Calculated properties

Compound & Symmetry & Method & Result & lab value \\
\hline
La12Fe6Ge & Im-3 & r2SCAN & volume 28 Å³/atom & - \\
UAu$_{2}$Al & Pnma & r2SCAN & energy of formation -0.5 eV/atom & - \\
FeP3O9 & P-1 & r2SCAN+U & volume 12 Å³/atom & FeP3O9 (Cc): volume = 12.08 Å³/atom (diffraction) \\
AgPdSbS3 & P212121 & HSE06 & computed band gap 1.6 eV & - \\